Q: What does PBE give for Nb3W4 (Cm) (under +4.5% shear between [010] and [001])?
A: The mean nearest-neighbor separation is 2.752 angstrom, the min. Nb–1NN distance is 2.750 angstrom and the distance from Nb to its farthest first-shell neighbor is 3.298 angstrom.

Q: What does HSE06@PBE give for β-TaNO (P21/c) (+3% uniaxial strain along [100], other dimensions held)?
A: The computed smallest direct gap is 3.577 eV.
When unstrained TaNO (P21/c) is measured, the smallest direct gap is 2.67 eV (powder, optical).

Q: What does PBEsol give for Zr4HfO10 (R-3m) (at p = 12 GPa)?
A: The volume change is -4.184 %.

Task: estimate the vdW-DF2 result for NbSbCl (P3m1).
Answer: ΔEf -0.48 eV per atom

Q: What does PBEsol give for InAl3N4 (Cm) (ε = +3% along [010], all other strain components zero)?
A: The hole conductivity effective mass (directional harmonic mean) is 1.329 m0, the strain energy is 9.807 meV per atom and the uniaxial stress (tension positive) is 8.989 GPa.

Q: What does r2SCAN give for W3Mo5N8 (Pmm2) (Pmm2 order with 31% unlike pairs)?
A: The computed band gap Eg is 0.00 eV.

Q: What does PBE give for TaW2Co8Ni (Pmm2)?
A: The density ρ is 12.65 g/cc, the mean nearest-neighbor separation is 2.527 angstrom, the cell parameter a is 3.585 angstrom, the unit-cell edge length b is 3.627 angstrom, the c is 10.89 angstrom and the mean distance between the tungsten site and the 12 closest atoms is 2.543 angstrom.

Q: What does rev-vdW-DF2 give for VReSe4 (P-6m2) (at p = 1.5 GPa)?
A: The magnetization M is 0.06 μB per atom.

Task: estimate the PBEsol result for Cu2ZnSnSe4 (I-42m) (at 4 GPa) (remark: without LO-TO splitting).
Answer: ω_max(Γ) 245 cm^-1
In the lab, Cu2ZnSnSe4 (I-4) at ambient pressure shows a highest zone-centre phonon of 236 cm⁻¹ (powder, Raman).

Task: estimate the PBEsol result for FeNiB (Ima2) (+2.4% [010] uniaxial strain).
Answer: cell parameter a 4.157 angstrom, unit-cell edge length b 5.107 angstrom, c 4.922 angstrom, density ρ 7.967 g/cc, mean nearest-neighbor separation 2.107 angstrom and min. Fe–1NN distance 2.127 angstrom

Q: What does WC give for Ca2LaTaN4 (I-4m2) (remark: doubtful)?
A: The D(E) averaged from about 0.2 eV below to about 0.2 eV above EF is 0.048 states/eV per atom.

Task: estimate the PBE0@PBE result for BeO (F-43m) (-0.8% biaxial strain in the (111) plane).
Answer: computed smallest direct gap 10.06 eV
As measured, unstrained BeO (P63mc) has a band gap of 10.5 eV (300 K, average over anisotropy).

Task: estimate the r2SCAN result for CoCu (P3m1).
Answer: D(E) averaged from about 0.2 eV below to about 0.2 eV above EF 0.486 states/eV per atom, spin polarization P close to the Fermi level -41.91 % and highest spin moment of any atom 1.947 μB

Task: estimate the LDA result for YbS (Fm-3m) (on the lattice of YbSe).
Answer: computed band gap Eg 0.00 eV
Experimentally, unstrained YbS (Fm-3m) has a band gap of 1.0 eV (approximate).

Task: estimate the MACE-MPA-0 (machine-learned potential) result for WGeSi2O8 (P3).
Answer: V/N 18.4 Å³ per atom

Task: estimate the PBE+D3(BJ) result for WMo3S8 (Imm2) (under biaxial strain of -2% in the (010) plane) (remark: doubtful).
Answer: effective mass of electrons 0.50 m0